Simulation summary

At the DFT (PBEsol) level, trigonal AlGa2N3 (P3m1, No. 156) (at 8 gigapascals) shows a lattice parameter a of 3.119 angstrom, a unit-cell parameter c of 15.17 angstrom, a density ρ of 5.418 g cm⁻³, a mean distance to the closest neighbouring atom of 1.896 angstrom, a minimum distance from Al to its nearest neighbors of 1.873 angstrom and a maximum first-shell bond length around aluminum of 1.890 angstrom.
At the DFT (PBE) level, orthorhombic ordered Ta0.5Nb0.5Mn2 (Amm2, No. 38) shows a lattice parameter a of 7.934 angstrom, a b of 4.822 angstrom and a unit-cell parameter c of 8.323 angstrom.
According to DFT (LDA), hexagonal HfMn2 (P6_3/mmc, No. 194) (biaxial ε∥ = +2%, (11-20) plane) has a lattice parameter a of 4.822 angstrom, a unit-cell parameter c of 8.112 angstrom, a density ρ of 12.01 g cm⁻³, a mean distance to the closest neighbouring atom of 2.483 angstrom, a minimum distance from Hf to its nearest neighbors of 2.760 angstrom and a maximum first-shell bond length around hafnium of 3.011 angstrom. Experiment gives unstrained HfMn2 (MgZn2 type, P63/mmc) a = 4.995, c = 8.213 Å (X-ray powder diffraction).
According to DFT (PBEsol), tetragonal Al4CuNi3 (P4/mmm, No. 123) has a lattice parameter a of 4.063 angstrom, a unit-cell parameter c of 5.812 angstrom, a density ρ of 6.016 g cm⁻³, a mean distance to the closest neighbouring atom of 2.489 angstrom, a minimum distance from Cu to its nearest neighbors of 2.516 angstrom and a maximum first-shell bond length around copper of 2.516 angstrom.
At the DFT (PBEsol) level, rhombohedral CdMnSe2 (R-3m, No. 166) (biaxial ε∥ = -1.2%, (0001) plane) shows a lattice parameter a of 3.816 angstrom, a unit-cell parameter c of 19.41 angstrom, a density ρ of 6.620 g cm⁻³, a mean distance to the closest neighbouring atom of 2.696 angstrom, a minimum distance from Cd to its nearest neighbors of 2.815 angstrom and a maximum first-shell bond length around cadmium of 2.815 angstrom.
According to DFT (PBE), tetragonal LuV2Zn9 (I4_1/amd, No. 141) has a lattice parameter a of 10.54 angstrom and a unit-cell parameter c of 6.966 angstrom.
At the DFT (PBE) level, In2Ga2AlN5 (Imm2) shows a lattice parameter a of 3.325 angstrom, a b of 3.326 angstrom, a unit-cell parameter c of 23.72 angstrom, a density ρ of 5.902 g cm⁻³ and a mean distance to the closest neighbouring atom of 2.021 angstrom.
According to DFT (PBE), Ca4Ni4Ge3 (Cmcm) has a lattice parameter a of 4.175 angstrom, a b of 10.41 angstrom and a unit-cell parameter c of 19.82 angstrom.
According to DFT (PBE), Ca2CdZnO4 (P4/mmm) has a lattice parameter a of 4.725 angstrom, a unit-cell parameter c of 4.704 angstrom, a density ρ of 5.090 g cm⁻³ and a mean distance to the closest neighbouring atom of 2.352 angstrom.
At the DFT (PBE) level, orthorhombic AuNiSn8 (C222, No. 21) shows a lattice parameter a of 6.520 angstrom, a b of 11.64 angstrom, a unit-cell parameter c of 6.558 angstrom, a density ρ of 8.041 g cm⁻³, a mean distance to the closest neighbouring atom of 2.757 angstrom and a minimum distance from Au to its nearest neighbors of 2.908 angstrom.
According to DFT (PBE), orthorhombic Pd3Rb2Te4 (Fddd, No. 70) (uniaxial [100] strain of +1%) has a lattice parameter a of 6.978 angstrom, a b of 11.92 angstrom, a unit-cell parameter c of 28.83 angstrom, a density ρ of 5.542 g cm⁻³, a mean distance to the closest neighbouring atom of 2.940 angstrom and a minimum distance from Te to its nearest neighbors of 2.647 angstrom.
At the DFT (PBEsol) level, rock-salt LaS (Fm-3m, No. 225) (at 6 gigapascals) shows a lattice parameter a of 5.691 angstrom, a density ρ of 6.160 g cm⁻³, a mean distance to the closest neighbouring atom of 2.846 angstrom, a minimum distance from La to its nearest neighbors of 2.846 angstrom, a maximum first-shell bond length around lanthanum of 2.846 angstrom and a volume change of -5.701 %. In experiments on LaS (cubic, Fm-3m) at ambient pressure, a = 5.854 Å and the density is 5.61 g/cm³ (298 K).
According to DFT (PBE), cubic NiS (Fm-3m, No. 225) (uniaxial [111] strain of +4.5%) has a lattice parameter a of 4.759 angstrom, a density ρ of 5.608 g cm⁻³, a mean distance to the closest neighbouring atom of 2.379 angstrom, a minimum distance from Ni to its nearest neighbors of 2.379 angstrom, a maximum first-shell bond length around nickel of 2.379 angstrom and a ⟨ε⊥⟩ of -1.646 %. When unstrained NiS (millerite, R3m) is measured, the density is 5.25 g/cm³.
According to r2SCAN+D3(BJ), Se (P3221) (remark: doubtful) has a lattice parameter a of 7.803 angstrom.
According to DFT (PBEsol), monoclinic IrPd2Si4Ti (Pm, No. 6) has a lattice parameter a of 5.191 angstrom, a b of 3.872 angstrom, a unit-cell parameter c of 6.149 angstrom, a density ρ of 8.319 g cm⁻³, a mean distance to the closest neighbouring atom of 2.461 angstrom and a β (conventional cell) of 114.1 degrees.
At the DFT (PBE) level, CsLuS2O8 (C2/m) shows a lattice parameter a of 9.394 angstrom, a b of 5.417 angstrom, a unit-cell parameter c of 8.806 angstrom, a density ρ of 3.706 g cm⁻³, a mean distance to the closest neighbouring atom of 1.690 angstrom and a β (conventional cell) of 90.53 degrees.
According to DFT (PBEsol), tetragonal ordered W0.5Mo0.5O3 (P4/mmm, No. 123) (at 5 gigapascals) has a lattice parameter a of 3.767 angstrom, a unit-cell parameter c of 7.534 angstrom, a density ρ of 5.835 g cm⁻³ and a mean distance to the closest neighbouring atom of 1.882 angstrom.
At the PBE+U level, orthorhombic Fe3MnO16Sb8 (C222, No. 21) shows a lattice parameter a of 12.46 angstrom, a b of 12.46 angstrom and a unit-cell parameter c of 6.070 angstrom.
At the PBE+D3(BJ) level, trigonal ordered Hf0.5Zr0.5S2 (P-3m1, No. 164) shows a lattice parameter a of 3.615 angstrom, a unit-cell parameter c of 22.95 angstrom, a density ρ of 5.088 g cm⁻³ and a mean distance to the closest neighbouring atom of 2.546 angstrom.
At the DFT (PBE) level, Y3NiSi2 (Pnma) shows a lattice parameter a of 11.26 angstrom, a b of 4.113 angstrom and a unit-cell parameter c of 11.30 angstrom.
At the DFT (PBE) level, ScInO3 (R3c) (-1.5% biaxial strain in the (0001) plane) shows a lattice parameter a of 5.377 angstrom, a unit-cell parameter c of 14.83 angstrom, a density ρ of 5.574 g cm⁻³, a mean distance to the closest neighbouring atom of 2.074 angstrom, a minimum distance from Sc to its nearest neighbors of 2.059 angstrom and a maximum first-shell bond length around scandium of 2.212 angstrom.
According to DFT (PBE), PrNi2AsP (P4/nmm) has a lattice parameter a of 4.150 angstrom and a unit-cell parameter c of 9.353 angstrom.
At the DFT (r2SCAN) level, tetragonal Al7NiPt2Ru4 (P4mm, No. 99) (uniaxial [110] strain of -1.2%) shows a lattice parameter a of 3.006 angstrom, a unit-cell parameter c of 20.54 angstrom, a density ρ of 9.328 g cm⁻³, a mean distance to the closest neighbouring atom of 2.534 angstrom, a minimum distance from Ru to its nearest neighbors of 2.505 angstrom and a maximum first-shell bond length around ruthenium of 3.006 angstrom.
At the DFT (PBE) level, tetragonal CaO6PbRu2 (I-42m, No. 121) shows a lattice parameter a of 5.504 angstrom, a unit-cell parameter c of 8.028 angstrom, a density ρ of 7.448 g cm⁻³, a mean distance to the closest neighbouring atom of 2.102 angstrom, a minimum distance from O to its nearest neighbors of 2.005 angstrom and a maximum first-shell bond length around oxygen of 2.007 angstrom.
According to DFT (PBE), 4H-CSi (P6_3mc, No. 186) (biaxial ε∥ = +0.5%, (0001) plane) has a lattice parameter a of 3.109 angstrom, a unit-cell parameter c of 10.12 angstrom, a density ρ of 3.143 g cm⁻³, a mean distance to the closest neighbouring atom of 1.901 angstrom, a minimum distance from Si to its nearest neighbors of 1.900 angstrom and a maximum first-shell bond length around silicon of 1.906 angstrom. As measured, unstrained CSi (4H, P63mc) has a = 3.08 Å (may contain about 1 at% Al, X-ray diffraction) and a density of 3.2 g/cm³.
At the DFT (PBE) level, tetragonal Ba2MnNiO6 (P4/mmm, No. 123) shows a lattice parameter a of 3.928 angstrom, a unit-cell parameter c of 8.071 angstrom, a density ρ of 6.459 g cm⁻³, a mean distance to the closest neighbouring atom of 2.110 angstrom, a minimum distance from O to its nearest neighbors of 1.906 angstrom and a maximum first-shell bond length around oxygen of 1.964 angstrom.
According to DFT (PBE), orthorhombic GeO8Si2Sn (Pmmm, No. 47) has a lattice parameter a of 2.884 angstrom, a b of 6.333 angstrom, a unit-cell parameter c of 6.346 angstrom, a density ρ of 5.380 g cm⁻³ and a mean distance to the closest neighbouring atom of 1.858 angstrom.
According to DFT (PBE), tetragonal ordered Ta0.5Nb0.5N (P4/mmm, No. 123) has a lattice parameter a of 3.123 angstrom, a unit-cell parameter c of 4.422 angstrom, a density ρ of 11.62 g cm⁻³ and a mean distance to the closest neighbouring atom of 2.208 angstrom.
According to DFT (PBEsol), Fe2P-type GePt2 (P-62m, No. 189) (uniaxial [1-100] strain of +0.75%) has a lattice parameter a of 6.816 angstrom, a unit-cell parameter c of 3.423 angstrom, a density ρ of 16.83 g cm⁻³, a mean distance to the closest neighbouring atom of 2.488 angstrom, a minimum distance from Pt to its nearest neighbors of 2.436 angstrom and a maximum first-shell bond length around platinum of 2.880 angstrom. Measurements on unstrained GePt2 (Fe2P type, P-62m) find a = 6.683, c = 3.527 Å.
According to PBE+D3(BJ), trigonal HfSe6SnZr (P3m1, No. 156) (biaxial ε∥ = -1%, (0001) plane) has a lattice parameter a of 3.725 angstrom, a unit-cell parameter c of 18.29 angstrom, a density ρ of 6.514 g cm⁻³, a mean distance to the closest neighbouring atom of 2.684 angstrom, a minimum distance from Hf to its nearest neighbors of 2.668 angstrom and a maximum first-shell bond length around hafnium of 2.669 angstrom.
At the DFT (PBEsol) level, monoclinic As2In6PSb3 (Pm, No. 6) shows a lattice parameter a of 7.679 angstrom, a b of 4.431 angstrom, a unit-cell parameter c of 10.86 angstrom, a density ρ of 5.551 g cm⁻³, a mean distance to the closest neighbouring atom of 2.656 angstrom and a β (conventional cell) of 90.03 degrees.
According to r2SCAN+D3(BJ), monoclinic F11I2Sb2 (C2, No. 5) (remark: doubtful) has a lattice parameter a of 13.12 angstrom and a unit-cell parameter c of 4.899 angstrom. Experimentally, F11I2Sb2 (C2) has a = 13.283, b = 8.314, c = 5.571 Å (single crystal, single-crystal X-ray diffraction, on the paper's own axes).